DFT results

According to r2SCAN+SOC, the (11-20) surface plane of ScYCS [P6_3mc, no. 186] (8.9 Å film) has a valence band maximum below the vacuum level of 3.88 eV.
At the vdW-DF-cx level, Pt4La3Ge2 [C2/m, no. 12] shows a density of states N(E) averaged over approximately EF ± 0.2 eV of 0.657 states/eV per atom.
At the hybrid DFT (HSE06) level, the (001) surface plane of VTaB3 [Cmcm, no. 63] (4.6 Å film) shows a WF of 4.81 eV.
At the r2SCAN+SOC level, the point defect N_C (site 5 of 6) in Mo3TiSi2C6 [P3m1, no. 156] (1 in 24) (remark: doubtful: the cells may differ in a second way, such as a distortion that only some of them made, so their differences needn't come from the stated change) shows a density of states N(E) averaged over approximately EF ± 0.4 eV of 0.397 states/eV per atom.
At the PET-OMat-S (machine-learned potential) level, Mn4WV3 [Pmmm, no. 47] shows an atomic volume of 12.3 A^3/atom.
At the DFT (PBEsol) level, Zr3FeN [Cmcm] shows a lowest optical phonon frequency at Γ (imaginary shown as negative) of 113.0 cm⁻¹.
At the DFT (r2SCAN) level, the (110) surface plane of AgZr2Hf [P4/mmm, no. 123] (8.9 Å film) shows an average nearest-neighbor distance ⟨dNN⟩ of 2.968 Å, a film thickness (nucleus to nucleus) of 6.692 Å and a shortest nearest-neighbor distance of 2.925 Å.
According to hybrid DFT (HSE06), the (0001) surface plane of MoV4 [R-3m, no. 166] (8.7 Å film) has a theoretical band gap of 0.00 eV.
At the DFT (r2SCAN) level, a neutral O vacancy (1-fold site) in SiBi3O7 [P63] (44-atom cell, from the pure elements) shows an E_f of 1.88 eV.
Experiment gives BaZrO3 (Pm-3m) a = 4.192 Å (cubic perovskite) and a density of 6.26 g/cm³ (cubic, theoretical density). At the DFT (r2SCAN) level, cubic perovskite barium zirconate shows a cell parameter a of 4.205 Å, a density of 6.176 g/cm3, an average nearest-neighbor distance ⟨dNN⟩ of 2.277 Å and an average distance d_avg from Zr to the 6 nearest atoms of 2.103 Å.
At the PET-OMat-S (machine-learned potential) level, Hg7ZnMg2S6Se4 [C2, no. 5] shows an E_f of -0.42 eV/atom.
At the hybrid DFT (HSE06) level, the (100) surface plane of orthorhombic zinc tin nitride [Pna2_1, no. 33] (8.8 Å film) shows an electron affinity χ of 4.70 eV.
According to hybrid DFT (HSE06), the neutral point defect S_Se in ordered CdS0.5Se0.5 [P-4m2, no. 115] (32-atom cell) has an average outward displacement of the defect's nearest neighbors of -0.082 Å and a maximum host-atom displacement of 0.087 Å.
Measurements on KCl (Fm-3m) find a volume of 31.15 Å³/atom (diffraction). According to AM05, rock-salt KCl [Fm-3m] has an atomic volume of 32.2 A^3/atom.
At the r2SCAN+D3(BJ) level, Ag4Cu [P4/mmm] shows an atomic volume of 15.7 A^3/atom.
According to hybrid DFT (HSE06), the (100) surface plane of ordered SnAs0.8P0.2 [I4/mmm, no. 139] (8.0 Å film) has a WF of 4.94 eV.
Measurements on SrAl2O4 (P21) find a volume of 13.71 Å³/atom (diffraction). According to r2SCANh, strontium aluminate (SrAl2O4) [C2, no. 5] has an atomic volume of 13.7 A^3/atom.
Experiment gives bulk IrY3 (Pnma) a band gap of 0 eV (metallic, no gap). According to hybrid DFT (HSE06), the (010) surface plane of IrY3 [Pnma, no. 62] (9.2 Å film) has a theoretical band gap of 0.00 eV.
According to DFT (PBEsol), the point defect Hg_Al in 3R-copper aluminum oxide (1 in 7) has a theoretical largest gap near EF of 1.550 eV and a theoretical HOMO-LUMO gap of 0.000 eV.
According to BEEF-vdW, PtTiSi2 [Pmn2_1, no. 31] has a density of states N(E) averaged over approximately EF ± 0.2 eV of 0.417 states/eV per atom.
At the DFT (PBEsol) level, the neutral point defect Vac_S (site 3 of 8) in ordered Cd0.75Zn0.25S [Pm, no. 6] (32-atom cell, from the pure elements) shows an E_f of 2.85 eV.
According to DFT (r2SCAN), the (100) surface plane of CuPd2Zr [I4/mmm, no. 139] (5.9 Å film) has a density of states N(E) averaged over approximately EF ± 0.2 eV of 1.063 states/eV per atom.
As measured, CaTiO3 (Pnma) has a formation enthalpy of -1660.6 kJ/mol, or -3.4422 eV/atom (298 K). At the hybrid DFT (HSE06) level, tetragonal calcium titanate [I4/mcm, no. 140] shows an E_f of -3.27 eV/atom.
At the vdW-DF2 level, the (10-10) surface of ScZr2Zn6 [P6/mmm] (12.8 Å film) (remark: doubtful: it includes the strain energy of another functional's geometry) shows a specific surface energy of 1.15 J/m^2.
At the MS0 level, RbLiHgF6 [P312] shows a density of states N(E) averaged over approximately EF ± 0.2 eV of 1.102 states/eV per atom.
At the DFT (r2SCAN) level, the (100) surface of Mo3IrPt2 [P2/m] (4.9 Å film) shows a WF of 5.16 eV.
At the DFT-LDA level, RuCr8 [I4/mmm, no. 139] (remark: doubtful: it includes the strain energy of another functional's geometry) shows an E_f of 0.06 eV/atom.
At the DFT (r2SCAN) level, the neutral point defect Vac_P in Ba2Li2PSb [P-6m2, no. 187] (24-atom cell) shows an average outward displacement of the defect's nearest neighbors of 0.344 Å and a maximum host-atom displacement of 0.344 Å.
According to vdW-DF3-opt2, the (100) surface plane of SnGaAg2Ba [P4/nmm, no. 129] (9.5 Å film) (remark: doubtful: it includes the strain energy of another functional's geometry) has a specific surface energy of 0.77 J/m^2.
According to DFT (r2SCAN), Ge substituting for As (site 1 of 2) in In6P2As3Sb [Pmm2] (1 in 6) has a cell parameter a of 4.301 Å, a lattice parameter b of 12.93 Å, a c-axis lattice parameter of 6.161 Å, an average of the 4 shortest interatomic distances from the doping site of 2.614 Å and a volume change per atom of -0.132 %.
At the HISS level, Rh4Y3CeP4 [C2, no. 5] (remark: doubtful: it includes the strain energy of another functional's geometry) shows an enthalpy of mixing ΔH_mix from the I41md end members YRhP and CeRhP of -1.107 meV per atom.
At the DFT (PBEsol) level, the neutral point defect Vac_Ir (site 2 of 7) in Ir13Fe3 [Amm2, no. 38] (32-atom cell) (remark: doubtful) shows a net magnetic moment of the simulation cell (spin only) of 11.87 μ_B.